Calculated properties

MgCdCo2O4 (Pm, no. 6) by r²SCAN (remark: not the ground state) → formation energy -1.6 eV/atom
Tl3AsS3 (R3m, no. 160) by HSE06@PBE → calculated band gap 1.3 eV
Mg3CdF8 (Pmmm) by HSE06@PBE → calculated band gap 7.0 eV
PdAu2Sn (P3m1, no. 156), at 8 gigapascals by GGA-PBEsol → calculated band gap 0.0 eV
LiPbSi (P63/mmc, no. 194) by GGA-PBEsol → volume 21 Å³/atom
SrCdDySbO6 (F-43m) by GGA-PBE → magnetic moment 0.5 μB/atom
spinel ZnIn2O4 (Fd-3m) by HSE06@PBE → calculated smallest direct gap 2.649 eV
double perovskite Ba2ZnMoO6, at 4 gigapascals by GGA-PBEsol → calculated band gap 2.2 eV
MgZnO2 (P3m1, no. 156), in the unit cell of CdZnO2 by GGA-PBEsol → hole mass (harmonic mean over directions) 0.839 m_e
α-quartz SiO2 (P3221, no. 154) by RPBE → calculated smallest direct gap 6.242 eV [measured: SiO2 (P42/mnm): optical gap = 8.75 eV (single crystal, 290 K, optical absorption threshold)]
rhombohedral MoS2, +1% isotropic strain within the (0001) plane by PBE+D3(BJ) → hole mass (harmonic mean over directions) 0.635 m_e, energy relative to the unstrained cell 2.758 meV/atom, mean in-plane stress, positive in tension 2.735 GPa [measured: unstrained MoS2 (2H, P63/mmc): hole mass = 0.8 m_e (in the basal plane, 20 K, ARPES)]
Li2SrGa2 (I4/mmm), +3% biaxial strain in the (001) plane by SCAN → volume 23 Å³/atom
FeZn13 (C2/m, no. 12), +1% isotropic strain within the (001) plane by GGA-PBE → magnetic moment 0.0 μB/atom
cubic PbF2, at 2.5 gigapascals by GGA-PBEsol → calculated band gap 4.3 eV [measured: PbF2 (Fm-3m) at ambient pressure: band gap = 5.84 eV (298 K, reflectance)]
brownmillerite Sr2In2O5 (Ima2, no. 46) by PBE+D3(BJ) → calculated band gap 1.0 eV
ZnHgSeTe (Pmm2, no. 25) by PET-OMAD-S (machine-learned potential) → volume 28 Å³/atom
Co3Cu4Al (P3m1, no. 156) by r²SCAN → magnetic moment 0.7 μB/atom
NiCuMg (P3m1, no. 156) by GGA-PBEsol → density of states within about 0.2 eV of the Fermi level 0.626 states/eV per atom
BiSbS3, isolated sheet by DFT-LDA → calculated band gap 0.8 eV
Ni2PdSn (Fm-3m) by r²SCAN → density of states within about 0.2 eV of the Fermi level 0.558 states/eV per atom, mean Fermi velocity 6.058 10⁵ m/s
rock-salt ZnO (Fm-3m) by PW91 → calculated smallest direct gap 2.050 eV [measured: ZnO (P63mc): band gap = 3.35 eV (300 K)]
2H-SiGe by DFT-LDA → longitudinal speed of sound in a polycrystal 6.434 km/s, transverse speed of sound in a polycrystal 3.898 km/s, elastic Debye temperature 468.1 K
NbMoRuCo (Pmmm, no. 47) by PET-OMat-S (machine-learned potential) → volume 15 Å³/atom
Zr3Si3P8 (P-6, no. 174), at 20 gigapascals by r²SCAN → volume 15 Å³/atom
GaAlO3 (R32) by r²SCAN (remark: doubtful) → hole mass (harmonic mean over directions) 1.536 m_e
HfZrB2 (P4/mmm, no. 123) by PET-MAD-S 1.6 (machine-learned potential) → lowest optical phonon at the zone centre (negative if imaginary) 146.5 cm⁻¹
Sn2HfGeN4 (Cm, no. 8) by r²SCAN → hole mass (harmonic mean over directions) 0.528 m_e
NbCrSi (P-62m, no. 189) by TPSS → volume 14 Å³/atom
Al2PAs (P3m1, no. 156), +1% isotropic strain within the (0001) plane by PBE+D3(BJ) → calculated smallest direct gap 2.170 eV
cassiterite (SnO2) by HSE → calculated band gap 2.8 eV [measured: band gap = 3.6 eV (tetragonal)]
InAl2GaPAs3 (Pm, no. 6), (001) plane strained biaxially by +1.5%, remaining dimensions unchanged by HSE06@PBE → calculated band gap 1.7 eV
Ga5BP6 (Cm, no. 8) by GFN1-xTB (tight binding) → volume 21 Å³/atom